Calculated properties

| crystal | symmetry | case | theory | result | measured |
|---|---|---|---|---|---|
| CaBiO2Cl | P21/m | - | HSE | length of lattice vector a 6.485 angstrom; unit-cell edge length b 4.109 angstrom; lattice constant c 7.747 angstrom; D_calc 5.263 g/cm3; average nearest-neighbour interatomic distance 2.291 angstrom; angle β between the conventional lattice vectors a and c 104.6 ° | a = 7.731, b = 4.123, c = 6.398 Å (X-ray and neutron powder diffraction, on the paper's own axes) |
| TlSe-type InGaTe2 | I4/mcm | Se substituting for Ga, 1 in 8 | HSE | theoretical energy gap between occupied and unoccupied states 0.000 eV | - |